crystal, space group, case, observed, functional, average volume per atom [A^3/atom]
monoclinic NbVC, P2₁/m, -, -, PET-OMat-S (machine-learned potential), 12.7
tetragonal RhAg₄, I4/m, +1.2% [001] uniaxial strain, -, PET-OMat-S (machine-learned potential), 17.0
InGaP2, P3m1, at 0.5 GPa, -, PBEsol, 22.5
Sc3Co2Ni, P4/mmm, -, -, mBEEF, 15.8
tetragonal LuSc₃S₄F₄, I4mm, (110) plane strained biaxially by +2.25%, -, HISS+SOC, 14.4
tetragonal silver lanthanum double molybdate, I-4, (001) plane strained biaxially by -1.5%, -, r2SCAN+rVV10, 13.5
Sr2Mg2Au2Si3Ge, C2, -, -, PBEsol, 20.3
rhombohedral tetraaluminium tricarbide, R-3m, -0.5% [1-100] uniaxial strain, unstrained Al4C3 (R-3m): volume = 11.42 Å³/atom (diffraction), PET-OMat-S (machine-learned potential), 11.6
triclinic InGaTeS₅, P1, -, -, PET-MAD-S 1.6 (machine-learned potential), 27.6
B19 VPt, Pmma, +3% [001] uniaxial strain, unstrained VPt (P4/mmm): volume = 14.08 Å³/atom (diffraction), HSE06, 14.0
orthorhombic Sc₂GaN₃, Immm, (001) plane strained biaxially by +1.2%, -, CHGNet 0.3.0 (machine-learned potential), 11.1
orthorhombic Nb₂VN₃, Amm2, -, -, SevenNet-0 (machine-learned potential), 10.5